{"formula": "BaPtBiO6", "sg": "P312", "case": "-0.5% uniaxial strain along [11-20]", "xc": "HSE06", "remark": "doubtful: the cell isn't fully relaxed", "volume per atom [Å³ per atom]": 16.3}
{"formula": "monoclinic potassium aurate", "sg": "#12", "xc": "PBEsol", "volume per atom [Å³ per atom]": 16.6, "experiment": "KAuO2 (Pmmm): volume = 15.75 Å³/atom (diffraction)"}
{"formula": "orthorhombic Cu3Ni2Pt2Ru", "sg": "#69", "xc": "r2SCAN", "volume per atom [Å³ per atom]": 12.5}
{"formula": "rhombohedral CaMgO2", "sg": "#160", "case": "pressure: 4 GPa", "xc": "AM05", "volume per atom [Å³ per atom]": 14.1}
{"formula": "orthorhombic Ag2Li2Se4Ti", "sg": "#21", "xc": "MACE-MPA-0 (machine-learned potential)", "volume per atom [Å³ per atom]": 27.0}
{"formula": "tetragonal Si2TaTi2", "sg": "#127", "xc": "SevenNet-0 (machine-learned potential)", "volume per atom [Å³ per atom]": 15.4}
{"formula": "rhombohedral AgBr6Ca2Li", "sg": "#146", "case": "+3% uniaxial strain parallel to [1-100]", "xc": "PBEsol", "volume per atom [Å³ per atom]": 27.9}
{"formula": "tetragonal CrCu2S4", "sg": "#121", "case": "pressure: 4 GPa", "xc": "LDA", "volume per atom [Å³ per atom]": 16.4}
{"formula": "Y5InN6", "sg": "P2/m", "case": "+0.8% biaxial strain in the (010) plane", "xc": "r2SCAN", "volume per atom [Å³ per atom]": 14.5}
{"formula": "orthorhombic Mo2Si3Ti", "sg": "#38", "case": "+0.75% uniaxial strain parallel to [010]", "xc": "rev-vdW-DF2", "volume per atom [Å³ per atom]": 14.3}
{"formula": "TiVW2N4", "sg": "Amm2", "xc": "PET-OMAD-S (machine-learned potential)", "volume per atom [Å³ per atom]": 9.5}
{"formula": "orthorhombic LiNaO", "sg": "#65", "xc": "HSE06", "volume per atom [Å³ per atom]": 12.5}
{"formula": "monoclinic CuSe2Y", "sg": "#12", "xc": "PBEsol", "volume per atom [Å³ per atom]": 22.1}
{"formula": "tetragonal BaGePRu2", "sg": "#107", "xc": "MS-PBEl", "volume per atom [Å³ per atom]": 20.6}
{"formula": "monoclinic Al2As3PSr3", "sg": "#5", "case": "-2.4% uniaxial strain parallel to [100]", "xc": "PBEsol", "volume per atom [Å³ per atom]": 25.5}
{"formula": "LaCuS2", "sg": "P3m1", "case": "at 2 GPa", "xc": "r2SCAN+D3(BJ)", "volume per atom [Å³ per atom]": 21.7, "experiment": "LaCuS2 (P21/c) at ambient pressure: volume = 20.86 Å³/atom (diffraction)"}
{"formula": "orthorhombic IrPtRuTi", "sg": "#47", "xc": "TPSS", "volume per atom [Å³ per atom]": 14.4}
{"formula": "monoclinic Sc2SeTe2", "sg": "#9", "xc": "OFR2", "volume per atom [Å³ per atom]": 27.6}
{"formula": "hexagonal LuNaO2", "sg": "#194", "xc": "MACE-MPA-0 (machine-learned potential)", "volume per atom [Å³ per atom]": 13.6}
{"formula": "tetragonal Ge2Si3Sn", "sg": "#119", "xc": "r2SCAN+rVV10", "volume per atom [Å³ per atom]": 23.0}
{"formula": "orthorhombic lead diselenide", "sg": "#58", "xc": "sX-LDA", "volume per atom [Å³ per atom]": 30.5}
{"formula": "InAlN2", "sg": "R-3m", "case": "+2.4% biaxial strain in the (0001) plane", "xc": "PBEsol", "volume per atom [Å³ per atom]": 10.8}
{"formula": "trigonal Mo2S7SeW2", "sg": "#156", "case": "-1.5% equibiaxial strain in (0001)", "xc": "GFN1-xTB (tight binding)", "remark": "doubtful: it relaxed to a cell whose proportions differ from the given one's by over 8%", "volume per atom [Å³ per atom]": 17.1}
{"formula": "monoclinic Ba2PbS4Sr", "sg": "#10", "xc": "vdW-DF-cx", "volume per atom [Å³ per atom]": 29.5}